{"compound": "CrFeO3", "space_group": "R32", "system": "+2.25% biaxial strain in the (11-20) plane", "method": "PBE", "net moment [μB/atom]": 0.0}
{"compound": "In6Se5S", "system": "2D form, +2% in-plane biaxial strain", "method": "r2SCAN", "mean distance to the nearest neighbour [Å]": 2.641, "height between the outermost atoms [Å]": 5.293, "shortest distance from S to its first shell of neighbours [Å]": 2.556, "longest distance from S to its first shell of neighbours [Å]": 2.572}
{"compound": "TaNbN2", "space_group": "Imm2", "system": "-3% biaxial strain in the (100) plane", "method": "PBEsol", "longest distance from N to its first shell of neighbours [Å]": 2.194, "strain normal to the (100) plane [%]": 2.020}
{"compound": "BiNbO4", "space_group": "P-4m2, No. 115", "method": "PET-OMAD-S (machine-learned potential)", "remark": "without LO-TO splitting", "top optical phonon [cm-1]": 577, "lab value": "BiNbO4 (Pnna): highest zone-centre phonon 894 cm⁻¹ (powder, Raman scattering at room temperature)"}